YN (P4/nmm); DFT (PBEsol); mean atomic volume: 15.0 Å³/atom [experiment: YN (Fm-3m): volume = 14.50 Å³/atom (diffraction)]
sphalerite ZnTe, +2% biaxial strain parallel to (001); bond-order (force field); mean atomic volume: 27.8 Å³/atom [experiment: unstrained ZnTe (F-43m): volume = 28.22 Å³/atom (diffraction)]
CoNi3Al4 (R-3m), -1.5% biaxial strain in the (0001) plane; DFT (PBE); mean atomic volume: 11.8 Å³/atom
Bi3 Sb1 (R3m, rhombohedral); DFT (PBEsol); mean atomic volume: 33.3 Å³/atom
ordered W$_{0.5}$Mo$_{0.5}$S$_2$ (P$\bar{6}$m2, hexagonal), at p = 3 GPa; PBE+D3(BJ); mean atomic volume: 16.5 Å³/atom
Ag2 Al5 Cu3 (C2/m, monoclinic); PET-OMAD-S (machine-learned potential); mean atomic volume: 14.9 Å³/atom
Mo2 Nb1 Ti1 (Imm2, orthorhombic), -2.25% biaxial strain parallel to (001); DFT (PBE); mean atomic volume: 16.1 Å³/atom
Cr1 Mo5 N8 Zr2 (P2/m, monoclinic), at p = 3 GPa; DFT (PBEsol); mean atomic volume: 10.0 Å³/atom
Ti5Se4 (I4/m), -1.5% biaxial strain in the (001) plane; DFT (PBE); mean atomic volume: 18.0 Å³/atom
Be12 V1 (I4/mmm, tetragonal), +1% biaxial strain parallel to (001); PET-OMat-S (machine-learned potential); mean atomic volume: 8.5 Å³/atom
ordered WS$_{0.5}$Se$_{1.5}$ (P3m1, trigonal), uniaxial [1$\bar{1}$00] strain of -0.5%; PBE+D3(BJ); mean atomic volume: 19.2 Å³/atom
Mo3Mn3IrPt (Pm), +4.5% biaxial strain in the (001) plane; DFT (LDA); mean atomic volume: 13.8 Å³/atom